[r²SCAN] Y3ScCu4 (space group #123): ρ = 5.941 g/cm3, mean nearest-neighbour distance = 2.914 Å, cell length a = 3.406 Å, lattice parameter c = 13.63 Å, mean distance d_avg of the 14 nearest atoms from the Cu site = 3.148 Å
[HSE] Na2GeClBr3 (space group #71): ρ = 3.019 g/cm3, mean nearest-neighbour distance = 2.717 Å, cell length a = 5.161 Å, b = 5.457 Å, lattice parameter c = 15.38 Å, mean distance d_avg of the 9 nearest atoms from the Na site = 3.516 Å
[r²SCAN] CoCu7 (space group #69): ρ = 9.101 g/cm3, mean nearest-neighbour distance = 2.522 Å, cell length a = 5.102 Å, b = 5.103 Å, lattice parameter c = 14.12 Å, mean distance d_avg of the 12 nearest atoms from the Cu site = 2.533 Å
[HSE] ordered Cd0.25Zn0.75S0.5Se0.5 (space group #6): ρ = 4.814 g/cm3, mean nearest-neighbour distance = 2.400 Å, cell length a = 6.558 Å, b = 4.003 Å, lattice parameter c = 6.972 Å, conventional unit cell angle β = 90.05 °
[r²SCAN] Ni2CuIn (space group #123): ρ = 9.514 g/cm3, mean nearest-neighbour distance = 2.603 Å, cell length a = 3.821 Å, lattice parameter c = 3.536 Å, mean distance d_avg of the 12 nearest atoms from the Cu site = 2.636 Å
[r²SCAN] Cd4SnTe5 (space group #166): ρ = 6.949 g/cm3, mean nearest-neighbour distance = 3.040 Å, cell length a = 4.335 Å, lattice parameter c = 53.14 Å, mean distance d_avg of the 6 nearest atoms from the Cd site = 3.053 Å
[GGA-PBEsol] MnAlPb (space group #107): ρ = 8.468 g/cm3, mean nearest-neighbour distance = 2.718 Å, cell length a = 3.213 Å, lattice parameter c = 10.98 Å, mean distance d_avg of the 14 nearest atoms from the Pb site = 3.182 Å
[r²SCAN] LaNiCuSi2 (space group #119): ρ = 6.345 g/cm3, mean nearest-neighbour distance = 2.539 Å, cell length a = 4.134 Å, lattice parameter c = 9.717 Å, mean distance d_avg of the 16 nearest atoms from the La site = 3.185 Å
[r²SCAN] KBiSn2O6 (space group P4mm): ρ = 7.058 g/cm3, mean nearest-neighbour distance = 2.141 Å, cell length a = 5.812 Å, lattice parameter c = 4.050 Å, mean distance d_avg of the 5 nearest atoms from the Sn site = 2.051 Å
[r²SCAN] InAl2P2Sb (space group #44): ρ = 3.955 g/cm3, mean nearest-neighbour distance = 2.452 Å, cell length a = 4.092 Å, b = 12.44 Å, lattice parameter c = 5.813 Å, mean distance d_avg of the 4 nearest atoms from the Sb site = 2.704 Å
[r²SCAN] VW3 (space group P4/mmm): ρ = 16.43 g/cm3, mean nearest-neighbour distance = 2.704 Å, cell length a = 4.413 Å, lattice parameter c = 3.127 Å, minimum nearest-neighbour distance for W = 2.704 Å
[r²SCAN] Rh2LiSi2 (space group #127): ρ = 6.680 g/cm3, mean nearest-neighbour distance = 2.493 Å, cell length a = 6.988 Å, lattice parameter c = 2.738 Å, mean distance d_avg of the 14 nearest atoms from the Li site = 2.867 Å [lab value: a = 6.981, c = 2.746 Å (X-ray diffraction)]
[r²SCAN] Ta5Zn (space group #189): ρ = 15.12 g/cm3, mean nearest-neighbour distance = 2.901 Å, cell length a = 5.033 Å, lattice parameter c = 4.857 Å, mean distance d_avg of the 12 nearest atoms from the Ta site = 2.928 Å
[r²SCAN+D3(BJ)] ordered Hf0.5Ti0.5Se3 (space group #6): ρ = 6.430 g/cm3, mean nearest-neighbour distance = 2.493 Å, cell length a = 5.361 Å, b = 3.640 Å, lattice parameter c = 9.350 Å, conventional unit cell angle β = 97.61 °
[r²SCAN] Hf2RuPd (space group #225): ρ = 13.41 g/cm3, mean nearest-neighbour distance = 2.832 Å, cell length a = 6.540 Å, mean distance d_avg of the 8 nearest atoms from the Hf site = 2.832 Å
[GGA-PBEsol] Al3N2As (space group #119): ρ = 3.718 g/cm3, mean nearest-neighbour distance = 2.019 Å, cell length a = 3.412 Å, lattice parameter c = 14.11 Å, d_avg (Al site to first-shell neighbours) = 1.954 Å
[r²SCAN] RuAg (space group #221): ρ = 11.36 g/cm3, mean nearest-neighbour distance = 2.707 Å, cell length a = 3.126 Å, mean distance d_avg of the 8 nearest atoms from the Ag site = 2.707 Å
[r²SCAN] Co3NiMn4 (space group #229): ρ = 8.069 g/cm3, mean nearest-neighbour distance = 2.478 Å, cell length a = 5.722 Å, mean nearest-neighbour (NN) distance of nickel for a coordination number of 8 = 2.478 Å, mean nearest-neighbour (NN) distance of cobalt for a coordination number of 8 = 2.478 Å
[r²SCAN+rVV10] HfMn2S6 (space group P-3m1): ρ = 4.524 g/cm3, mean nearest-neighbour distance = 2.415 Å, cell length a = 3.472 Å, lattice parameter c = 16.90 Å, mean distance d_avg of the 6 nearest atoms from the Hf site = 2.508 Å
[r²SCAN] NiSi2 (space group Fm-3m), -2.25% biaxial strain in the (110) plane: ρ = 5.008 g/cm3, mean nearest-neighbour distance = 2.294 Å, shortest Ni nearest-neighbour distance = 2.294 Å, longest Ni bond length in the first coordination shell = 2.333 Å, lattice strain perpendicular to the (110) planes = 2.168 % [lab value: unstrained NiSi2 (C1 (CaF2 type), Fm-3m): density 4.84 g/cm³]
[r²SCAN] SrLaAg2Sb2 (space group #164): ρ = 6.793 g/cm3, mean nearest-neighbour distance = 2.966 Å, cell length a = 4.732 Å, lattice parameter c = 8.643 Å, mean distance d_avg of the 3 nearest atoms from the Ag site = 2.742 Å
[r²SCAN] LaPt2Sn (space group #166): ρ = 11.83 g/cm3, mean nearest-neighbour distance = 2.830 Å, cell length a = 4.567 Å, lattice parameter c = 15.10 Å, mean distance d_avg of the 6 nearest atoms from the Sn site = 2.717 Å
[r²SCAN] Cu3GeN (space group #221): ρ = 7.408 g/cm3, mean nearest-neighbour distance = 2.145 Å, cell length a = 3.961 Å, mean distance d_avg of the 2 nearest atoms from the Cu site = 1.981 Å
[r²SCAN] W3VN4 (space group #6): ρ = 11.89 g/cm3, mean nearest-neighbour distance = 1.952 Å, cell length a = 5.386 Å, b = 3.022 Å, lattice parameter c = 5.666 Å, conventional unit cell angle β = 94.46 °
[r²SCAN] CaAs3 (space group C2/m): ρ = 4.699 g/cm3, mean nearest-neighbour distance = 2.580 Å, cell length a = 9.097 Å, b = 7.625 Å, lattice parameter c = 5.836 Å, conventional unit cell angle β = 112.4 ° [lab value: CaAs3 (CaP3 type, P-1): density 4.78 g/cm³ (X-ray density, X-ray diffraction)]
[r²SCAN] Y3Zn2Si (space group P4/mmm): ρ = 5.285 g/cm3, mean nearest-neighbour distance = 3.037 Å, cell length a = 3.542 Å, lattice parameter c = 10.66 Å, mean distance d_avg of the 8 nearest atoms from the Si site = 3.054 Å
[r²SCAN] Ba2La2O2S3 (space group C2/m): ρ = 4.804 g/cm3, mean nearest-neighbour distance = 2.518 Å, cell length a = 13.85 Å, b = 4.227 Å, lattice parameter c = 9.796 Å, conventional unit cell angle β = 124.9 °
[GGA-PBEsol] ordered YTlTe1.5S0.5 (space group #8): ρ = 6.732 g/cm3, mean nearest-neighbour distance = 2.986 Å, cell length a = 15.94 Å, b = 4.261 Å, lattice parameter c = 7.359 Å, conventional unit cell angle β = 98.57 °
[r²SCAN+D3(BJ)] SiSSe (space group Cmmm): ρ = 3.122 g/cm3, mean nearest-neighbour distance = 2.182 Å, cell length a = 8.519 Å, b = 9.919 Å, lattice parameter c = 3.503 Å, minimum nearest-neighbour distance for Si = 2.128 Å [lab value: SiSSe (phase not stated): density 2.63 g/cm³ (orthorhombic, shock-synthesised)]
[GGA-PBEsol] Au3Mn2 (space group #139) (remark: not the ground state): ρ = 14.62 g/cm3, mean nearest-neighbour distance = 2.715 Å, cell length a = 3.313 Å, lattice parameter c = 14.50 Å, mean distance d_avg of the 14 nearest atoms from the Mn site = 2.933 Å
[GGA-PBEsol] FeCoB2 (space group Imm2): ρ = 6.859 g/cm3, mean nearest-neighbour distance = 1.849 Å, cell length a = 2.737 Å, b = 4.621 Å, lattice parameter c = 5.221 Å, mean distance d_avg of the 6 nearest atoms from the Co site = 2.029 Å
[r²SCAN] TiTa2Ge2Si4 (space group #21): ρ = 8.320 g/cm3, mean nearest-neighbour distance = 2.581 Å, cell length a = 4.799 Å, b = 8.363 Å, lattice parameter c = 6.636 Å, mean distance d_avg of the 10 nearest atoms from the Ti site = 2.711 Å